We ran hybrid DFT (HSE06) on neutral tin on the silicon site (site 2 of 2) in SnGe₉Si₂ in Cm, #8 (36-atom cell) and found that its calculated largest energy gap near the Fermi level is 0.457 eV and its calculated E_LUMO − E_HOMO is 0.457 eV.
When Bi₂Sb₂Se₃Te₃ in C2/m, #12 is calculated with HSE06+D3(BJ), the calculated largest energy gap near the Fermi level is 0.544 eV and the calculated E_LUMO − E_HOMO is 0.544 eV.
When Pd substituting for Al in chalcopyrite AgAlS2 in I-42d (1 in 8) is calculated with hybrid DFT (HSE06) (remark: doubtful: the run may have ended in a false, metastable or unconverged electronic or spin state), the calculated largest energy gap near the Fermi level is 1.735 eV, the calculated E_LUMO − E_HOMO is 0.000 eV, the total magnetization of the cell is 1 μB and the maximum atom-resolved spin moment is 0.467 μB. Measurements on undoped AgAlS2 (chalcopyrite, I-42d) find a band gap of 3.13 eV.
We ran HSE06+D3(BJ) on a tellurium dopant on a selenium site (site 5 of 8) in ZrSn₄S₂Se₈ in P3m1, #156 (1 in 24) and found that its calculated largest energy gap near the Fermi level is 0.925 eV and its calculated E_LUMO − E_HOMO is 0.925 eV.
When N substituting for O (next to 6 Sr) in Sr3CaO4 in Pm-3m (1 in 16) is calculated with DFT-PBEsol, the calculated largest energy gap near the Fermi level is 2.275 eV and the calculated E_LUMO − E_HOMO is 0.000 eV.
When ReOCl₄ in I4, #79 is calculated with DFT (LDA) (remark: doubtful), the calculated largest energy gap near the Fermi level is 0.710 eV.
We ran r2SCAN+D3(BJ) on a selenium dopant on a sulfur site (site 1 of 2) in SrCa₅S₆ in C2/m, #12 (1 in 18) and found that its calculated largest energy gap near the Fermi level is 2.755 eV and its calculated E_LUMO − E_HOMO is 2.755 eV.
We ran hybrid DFT (HSE06) on neutral interstitial indium in Rb₂ScInBr₆ in R-3, #148 (30-atom cell) and found that its calculated largest energy gap near the Fermi level is 2.378 eV, its calculated E_LUMO − E_HOMO is 0.780 eV, its total magnetization of the cell is 1 μB and its maximum atom-resolved spin moment is 0.219 μB.
We ran DFT (LDA) on an arsenic dopant on a tellurium site (site 3 of 7) in Sn₂Ge₆SeTe₇ in P1, #1 (1 in 14) and found that its calculated largest energy gap near the Fermi level is 0.233 eV and its calculated E_LUMO − E_HOMO is 0.000 eV.
We ran GW (G0W0 from PBEsol) on neutral selenium on the sulfur site in Pb₄SSeTe₂ in P2/m, #10 (32-atom cell) and found that its calculated largest energy gap near the Fermi level is 0.761 eV and its calculated E_LUMO − E_HOMO is 0.761 eV.
When MgZn₇SSe₇ in Cm, #8 is calculated with B1WC, the calculated largest energy gap near the Fermi level is 2.453 eV and the calculated E_LUMO − E_HOMO is 2.453 eV.
We ran hybrid DFT (HSE06) on a neutral Ge vacancy in BeAcGeH in P3m1 (36-atom cell) and found that its calculated largest energy gap near the Fermi level is 0.650 eV and its calculated E_LUMO − E_HOMO is 0.000 eV.
When a zinc dopant on an aluminum site (site 1 of 2) in aluminium titanate in Cmc2₁, #36 (1 in 12) is calculated with PBE0, the calculated largest energy gap near the Fermi level is 3.628 eV, the calculated E_LUMO − E_HOMO is 1.826 eV, the total magnetization of the cell is 1 μB and the maximum atom-resolved spin moment is 0.279 μB.
When a neutral H vacancy (site 4 of 4) in AlH3 in Cmcm (72-atom cell) is calculated with TPSSh, the calculated largest energy gap near the Fermi level is 1.795 eV, the calculated E_LUMO − E_HOMO is 1.646 eV, the total magnetization of the cell is 1 μB and the maximum atom-resolved spin moment is 0.089 μB. Experiment gives undoped AlH3 (R-3c) an optical gap of 3.72 eV (powder, UV-vis diffuse reflectance absorption edge).
When a molybdenum dopant on a magnesium site in normal spinel magnesium aluminum oxide (1 in 8) is calculated with DFT-PBEsol, the calculated largest energy gap near the Fermi level is 3.323 eV and the calculated E_LUMO − E_HOMO is 0.000 eV.
When a scandium dopant on a barium site (site 1 of 2) in hexagonal BTO in P6₃/mmc, #194 (1 in 6) is calculated with DFT (r2SCAN), the calculated largest energy gap near the Fermi level is 2.353 eV and the calculated E_LUMO − E_HOMO is 0.000 eV. In the lab, undoped BaTiO3 (tetragonal, P4mm) shows a band gap of 3.3 eV.
When Al₃PO₇ in R3m, #160 is calculated with hybrid DFT (HSE06), the calculated largest energy gap near the Fermi level is 7.445 eV and the calculated E_LUMO − E_HOMO is 7.445 eV.
When KSO₄ in P-1, #2 is calculated with hybrid DFT (HSE06) (remark: doubtful: it relaxed to a cell whose proportions differ from the given one's by over 8%), the calculated largest energy gap near the Fermi level is 6.765 eV and the calculated E_LUMO − E_HOMO is 6.765 eV.
When Ag substituting for Cd in BeCdGe2P4 in I-4 (1 in 5) is calculated with hybrid DFT (HSE06), the calculated largest energy gap near the Fermi level is 1.563 eV and the calculated E_LUMO − E_HOMO is 0.000 eV.
When neutral hydrogen at an interstitial site in Al₃PAs₂ in I-4m2, #119 (30-atom cell) is calculated with r2SCAN+D3(BJ) (remark: doubtful: the run may have ended in a false, metastable or unconverged electronic or spin state), the calculated largest energy gap near the Fermi level is 1.579 eV and the calculated E_LUMO − E_HOMO is 0.000 eV.
We ran r2SCAN+rVV10 on a silicon dopant on a bismuth site in KBiO₂ in C2/c, #15 (1 in 8) and found that its calculated largest energy gap near the Fermi level is 1.798 eV and its calculated E_LUMO − E_HOMO is 0.057 eV.
When a cesium dopant on a rubidium site (7-fold site) in Rb₂LiAsO₄ in P2₁, #4 (1 in 8) is calculated with hybrid DFT (HSE06), the calculated largest energy gap near the Fermi level is 5.614 eV and the calculated E_LUMO − E_HOMO is 5.614 eV.
We ran HSE06+D3(BJ) on an arsenic dopant on a tellurium site (site 1 of 6) in ScBi₂SbTe₆ in Pm, #6 (1 in 24) and found that its calculated largest energy gap near the Fermi level is 0.782 eV and its calculated E_LUMO − E_HOMO is 0.000 eV.
When a neutral vacant germanium site in gadolinium pyrogermanate in C2/m, #12 (33-atom cell) is calculated with DFT-PBEsol, the calculated largest energy gap near the Fermi level is 2.280 eV and the calculated E_LUMO − E_HOMO is 0.175 eV.
When InAl₅P₅Sb in Cm, #8 is calculated with HSE12s, the calculated largest energy gap near the Fermi level is 1.343 eV and the calculated E_LUMO − E_HOMO is 1.343 eV.
When a phosphorus dopant on a nitrogen site (next to 1 In, 3 Sc and 2 Y) in Y₂Sc₃In₃N₈ in Cmm2, #35 (1 in 16) is calculated with SCAN+rVV10, the calculated largest energy gap near the Fermi level is 1.346 eV and the calculated E_LUMO − E_HOMO is 1.346 eV.
When a vanadium dopant on a germanium site in Ge₂As₂Te₅ in P-3m1, #164 (1 in 8) is calculated with hybrid DFT (HSE06), the calculated largest energy gap near the Fermi level is 0.499 eV, the calculated E_LUMO − E_HOMO is 0.499 eV, the total magnetization of the cell is 3 μB and the maximum atom-resolved spin moment is 2.747 μB.
We ran DFT (r2SCAN) on a tantalum dopant on a vanadium site in palmierite-type strontium orthovanadate (1 in 4) and found that its calculated largest energy gap near the Fermi level is 4.131 eV and its calculated E_LUMO − E_HOMO is 4.131 eV. Measurements on undoped Sr3V2O8 (R-3m) find a band gap of 3.75 eV (powder, UV-vis diffuse reflectance).
We ran DD-RSH-CAM on Mg₂Zn₃SSe₄ in Imm2, #44 and found that its calculated largest energy gap near the Fermi level is 3.448 eV and its calculated E_LUMO − E_HOMO is 3.448 eV.
We ran PBE0 on a neutral vacant selenium site (next to 3 In and 1 Zn) in Zn₃In₂Se₆ in P3m1, #156 (33-atom cell) and found that its calculated largest energy gap near the Fermi level is 1.660 eV and its calculated E_LUMO − E_HOMO is 1.660 eV.
When a germanium dopant on an aluminum site (site 1 of 3) in Ga₃Al₃P₅Sb in Cm, #8 (1 in 9) is calculated with TASK, the calculated largest energy gap near the Fermi level is 1.145 eV and the calculated E_LUMO − E_HOMO is 0.000 eV.
When 1T-hafnium disulphide in P-3m1, #164 is calculated with hybrid DFT (HSE06), the calculated largest energy gap near the Fermi level is 1.853 eV and the calculated E_LUMO − E_HOMO is 1.853 eV. When it is measured, the band gap is 1.9 eV.